First-principles data

| Compound | Space group | System | Method | Remark | Result | experiment |
|---|---|---|---|---|---|---|
| monoclinic Ge5Si3 | Cm | - | DFT (PBE) | doubtful: it includes the strain energy of another functional's geometry | heat of formation 0.09 eV/atom | - |
| Hf3S4Se2 | C2/m | sheet, 2 layers | HSE06@PBE | - | theoretical bandgap energy 1.53 eV | - |
| monoclinic GeO2 | C2 | - | HSE06@PBE | - | theoretical largest eigenvalue gap in the neighborhood of the Fermi level 5.282 eV; theoretical highest occupied to lowest unoccupied eigenvalue gap 5.282 eV | GeO2 (rutile, P42/mnm): band gap = 4.6 eV (single crystal, spectroscopic ellipsometry) |
| ilmenite-type MnGeO3 | R-3 | In substituting for Ge, 1 in 8 | DFT (PBEsol) | - | cell length a 5.069 Å; c lattice constant 14.25 Å; doped-site bond distance d_avg, averaged over the 6 nearest neighbours 2.141 Å; relative change in volume per atom 1.010 % | - |
| monoclinic Al2GeO7Si | Cm | - | MACE-MPA-0 (machine-learned potential) | - | mean atomic volume 10.8 Å³ per atom | - |
| monoclinic Ba2Ge4Ni5 | C2/m | (100)-oriented surface, d_slab = 10.8 Å | DFT (PBEsol) | doubtful | density of electronic states g(E) within roughly 0.2 eV on either side of the Fermi level 0.531 states/eV per atom | - |
| monoclinic CSi3 | Pm | neutral O at an interstitial site (O_i), 24-site supercell | DFT-LDA | - | density of electronic states g(E) within roughly 0.4 eV on either side of the Fermi level 0.160 states/eV per atom | - |
| trigonal AlAs2Ga3Sb2 | P3m1 | (11-20)-oriented surface, d_slab = 6.3 Å | SevenNet-0+D3(BJ) (machine-learned potential) | - | surface energy 0.61 J m⁻² | - |